DFT results

hybrid DFT (HSE06) gives ordered In1.5Ga0.5S3 (P1, #1) a volume of 26.1 Å³ per atom.
DFT (PBEsol) predicts that Cu3 Zr4 (I4/mmm, #139) has a volume of 17.6 Å³ per atom.
PET-OMat-S (machine-learned potential) gives Al2 As3 In6 N4 P1 (Cm, #8) a volume of 22.6 Å³ per atom.
MACE-MPA-0+D3(BJ) (machine-learned potential) gives Ba1 Cl1 O2 Sb1 (Cmcm, #63) a volume of 20.9 Å³ per atom. In experiments on Ba1 Cl1 O2 Sb1 (Cmcm), the volume is 20.63 Å³/atom (diffraction).
DFT (r2SCAN) gives Pt2AuGa2 (P4/mbm) a volume of 15.7 Å³ per atom.
DFT (r2SCAN) predicts that Hf2 In1 Pt2 Sb1 (I-42d, #122) has a volume of 21.3 Å³ per atom.
r²SCAN+SOC predicts that LaAg2Sn2 (I4/mmm) has a volume of 24.7 Å³ per atom.
hybrid DFT (HSE06) gives Be1 F3 Rb1 (P212121, #19) a volume of 17.0 Å³ per atom.
DFT (LDA) predicts that Pd1 Pt1 S6 Si2 (Cm, #8) has a volume of 19.2 Å³ per atom.
PET-OMat-S (machine-learned potential) gives tricobalt tetraselenide (Co3Se4) (C2/m, #12) a volume of 16.1 Å³ per atom. In the lab, Co3Se4 (C2/m) shows a volume of 16.40 Å³/atom (diffraction).
PET-OMat-S (machine-learned potential) gives As3 Ba4 Cd2 P1 (Cm, #8) a volume of 33.1 Å³ per atom.
optPBE-vdW predicts that Cr1 Hf1 Ir1 Ti1 (I4/mmm, #139) has a volume of 15.8 Å³ per atom.
DFT (r2SCAN) gives Ag1 Hf1 Mg1 Zr1 (P4mm, #99) a volume of 21.0 Å³ per atom.
hybrid DFT (HSE06) predicts that Ti2WSi2 (P4/mbm) has a volume of 14.5 Å³ per atom.
SevenNet-0 (machine-learned potential) predicts that Cr1 N4 Ta1 Ti2 (P2/m, #10) has a volume of 9.8 Å³ per atom.
DFT (PBEsol) predicts that Ag3 Au3 Ti4 (Cmmm, #65) has a volume of 16.5 Å³ per atom.
DFT (PBEsol) predicts that Sn3 Zn3 Zr2 (Pmmm, #47) has a volume of 19.2 Å³ per atom.
vdW-DF-cx predicts that CZTS (Cu2ZnSnS4) (I-42m, #121) has a volume of 20.1 Å³ per atom. In the lab, Cu2ZnSnS4 (I-4) shows a volume of 20.02 Å³/atom (293 K, diffraction).
hybrid DFT (HSE06) predicts that Cd2 Mg1 S2 Te1 (P3m1, #156) has a volume of 27.7 Å³ per atom.
r²SCAN+D3(BJ) gives tungsten disulfide (WS2) (R-3m, #166) a volume of 17.9 Å³ per atom. In experiments on WS2 (R3m), the volume is 17.74 Å³/atom (diffraction).
DFT (r2SCAN) gives Al2 Ga3 In1 Rb4 (Cm, #8) a volume of 31.5 Å³ per atom.
DFT (PBEsol) gives ZrRuAl (P-62m) a volume of 16.7 Å³ per atom.
MS0 gives Pd1 Ta5 (P-1, #2) a volume of 17.1 Å³ per atom.
GFN1-xTB (tight binding) predicts that As1 In5 P3 Sb1 (P1, #1) has a volume of 28.1 Å³ per atom.